Computed values

2H-MoTe$_{2}$ in P6$_{3}$/mmc, No. 194, +1.5% (11$\bar{2}$0) biaxial strain, out-of-plane dimension fixed by LDA → hole mass (harmonic mean over directions) 1.524 m_e, energy relative to the unstrained cell 3.366 meV/atom, mean in-plane stress, positive in tension 1.466 GPa
ZrS$_{3}$ in Cmcm, No. 63, +0.5% [001] uniaxial strain by LDA → hole mass (harmonic mean over directions) 1.167 m_e [expt.: unstrained ZrS3 (P21/m): hole mass 0.49 m_e (along a, nano-ARPES)]
SnS$_{2}$ in Fd$\bar{3}$m, No. 227, +1.2% [001]/[110] shear strain by HSE06 (remark: doubtful) → hole mass (harmonic mean over directions) 0.822 m_e
Mg3ZnSTeSe2 in Amm2, on the lattice of Cd3ZnSTeSe2 by PBEsol → hole mass (harmonic mean over directions) 0.428 m_e, shear modulus (Hill average) 17.16 GPa, Young's modulus (Hill average) 44.85 GPa, Poisson's ratio (Hill average) 0.306, longitudinal speed of sound in a polycrystal 4.204 km/s
Mg$_{3}$Cd$_{2}$Zn$_{3}$O$_{8}$ in Cm, No. 8, under 3 GPa by r2SCAN → hole mass (harmonic mean over directions) 1.097 m_e
cubic pyrochlore Ca$_{2}$Ta$_{2}$O$_{7}$, biaxial ε$_{∥}$ = -1%, (001) plane by r2SCAN → hole mass (harmonic mean over directions) 1.708 m_e, energy relative to the unstrained cell 2.887 meV/atom, mean in-plane stress, positive in tension -3.297 GPa
ScAs3Se4Te2 in Cm by rev-vdW-DF2 → hole mass (harmonic mean over directions) 0.318 m_e
NaBiTi$_{2}$O$_{6}$ in R3, No. 146, +2.4% (0001) biaxial strain, out-of-plane dimension fixed by LDA → hole mass (harmonic mean over directions) 6.154 m_e
CBr$_{3}$F$_{3}$Ge in C2/m, No. 12 by r2SCAN+rVV10 → hole mass (harmonic mean over directions) 1.863 m_e
Cd2Mg3Te5 in I-4m2 by SCAN+rVV10 → hole mass (harmonic mean over directions) 0.348 m_e
Mg2Cd3Se3Te2 in R3m, -4.5% biaxial strain in the (10-10) plane, other dimensions held by PBEsol (remark: doubtful: the gap is so narrow that the bands may be inverted) → hole mass (harmonic mean over directions) 0.232 m_e
Ba$_{3}$ZrTi$_{2}$O$_{9}$ in Amm2, No. 38, +1% (001) biaxial strain, out-of-plane dimension fixed by AK13 (remark: doubtful) → hole mass (harmonic mean over directions) 1.746 m_e
GeH3Cl in Cmc21, on the lattice of SiH3Cl by LDA (remark: doubtful) → hole mass (harmonic mean over directions) 1.522 m_e
HfRe$_{2}$S$_{3}$Se$_{2}$Te in Cm, No. 8 by r2SCAN+rVV10 → hole mass (harmonic mean over directions) 1.514 m_e
K3RbMgP2 in R3m, on the lattice of K3RbCdP2 by PBEsol → hole mass (harmonic mean over directions) 2.243 m_e
In$_{3}$Al$_{2}$P$_{3}$Sb$_{2}$ in Imm2, No. 44, -0.5% [100] uniaxial strain by PBEsol → hole mass (harmonic mean over directions) 0.139 m_e, energy relative to the unstrained cell 0.178 meV/atom, uniaxial stress, positive in tension -0.417 GPa
I6 In2 La1 Na1 in R3, -4.5% uniaxial strain along [0001] by r2SCAN → hole mass (harmonic mean over directions) 1.734 m_e, energy relative to the unstrained cell 2.429 meV/atom, uniaxial stress, positive in tension -0.361 GPa
Na$_{2}$CdGeSe$_{3}$Te in Cm, No. 8 by SOGGA → hole mass (harmonic mean over directions) 0.758 m_e
YSc$_{2}$GaN$_{4}$ in Pmmm, No. 47 by PBEsol → hole mass (harmonic mean over directions) 0.347 m_e, shear modulus (Hill average) 115.8 GPa, Young's modulus (Hill average) 290.7 GPa, Poisson's ratio (Hill average) 0.255, longitudinal speed of sound in a polycrystal 8.041 km/s
S in P3221, +3% biaxial strain in the (11-20) plane by r2SCAN → hole mass (harmonic mean over directions) 1.538 m_e
Ba$_{3}$HfTiMnO$_{9}$ in P3m1, No. 156 by mBJ → hole mass (harmonic mean over directions) 1.433 m_e, largest spin moment on one atom 2.525 μB
Au$_{2}$ScAsSe$_{4}$ in I$\bar{4}$, No. 82 by r2SCAN → hole mass (harmonic mean over directions) 0.652 m_e
K$_{3}$Ag$_{2}$AuAs$_{2}$ in P2/c, No. 13 by PBEsol → hole mass (harmonic mean over directions) 0.404 m_e, energy relative to the C2/m order -0.008 meV/atom
Al$_{5}$B$_{2}$P$_{2}$As$_{5}$ in R3m, No. 160 by PBEsol (remark: doubtful: the gap is so narrow that the bands may be inverted) → hole mass (harmonic mean over directions) 0.287 m_e